DFT (PBEsol) gives KNaNb2O6 in Cm a shear modulus (Hill average) of 59.99 GPa, a Young's modulus (Hill average) of 157.6 GPa, a Poisson's ratio (Hill average) of 0.313, a longitudinal speed of sound in a polycrystal of 6.972 km/s and a transverse speed of sound in a polycrystal of 3.636 km/s. Experiment gives K0.5Na0.5NbO3 (alloy, Amm2) a Young's modulus of 102 GPa (298 K, poled ceramic, constant field). Experiment gives KNaNb2O6 (alloy, Amm2) a shear modulus of 45.47 GPa (98% dense, resonant ultrasound spectroscopy).

DFT (PBEsol) gives AlGa₂In₄As₇ in C2, #5 (remark: doubtful: the gap is so narrow that the bands may be crossed or inverted) a calculated smallest direct gap of 0.138 eV.